First-principles data

## Zn4CdMgS6 [P3m1]
HLE17 results
electron effective mass: 0.26 m_0

## C20H19NO4 [P-1], -3.6% biaxial strain in the (010) plane, other dimensions held
HSE06+D3(BJ) results
remark: doubtful
electron effective mass: 6.87 m_0

## ordered Sr0.5Ca0.5PdO3 [Amm2]
DFT (PBEsol) results
electron effective mass: 1.09 m_0

## α-gallium sesquioxide [R-3c], -2.4% biaxial strain in the (10-10) plane
hybrid DFT (HSE06) results
electron effective mass: 0.27 m_0
experiment: Ga2O3 (alpha (corundum, rhombohedral), R-3c): electron mass = 0.297 m_e (film, in the basal plane, infrared ellipsometry)

## NbZrBaNaO6 [F-43m]
DFT (PBEsol) results
electron effective mass: 0.48 m_0

## HfBaAs2O8 [P-3m1], on the lattice of BaHfP2O8
SCAN results
remark: doubtful: a control may not isolate what it is meant to, or may not be quite as described
electron effective mass: 0.49 m_0

## silicon(IV) oxide [P6322]
hybrid DFT (HSE06) results
electron effective mass: 0.58 m_0
experiment: SiO2 (amorphous): electron mass = 0.5 m_e (film, tunnelling effective mass, thermally grown thin oxide, Fowler-Nordheim tunnelling)

## GaNa2H5 [P4/mmm], on the lattice of Na2AlH5
DFT (r2SCAN) results
electron effective mass: 0.38 m_0

## TlH2N [P21/m], +1.5% biaxial strain in the (001) plane, other dimensions held
vdW-DF2 results
remark: doubtful: a control may not isolate what it is meant to, or may not be quite as described
electron effective mass: 0.36 m_0

## CH3F [P21/c], at 4 GPa
rVV10 results
remark: doubtful: the cells may differ in a second way, such as a distortion that only some of them made, so their differences needn't come from the stated change
electron effective mass: 0.96 m_0

## AgAlS2 [R-3m]
DFT (PBEsol) results
electron effective mass: 0.39 m_0

## AuNa3S2 [R32], on the lattice of Ag3AuS2
DFT (r2SCAN) results
electron effective mass: 0.62 m_0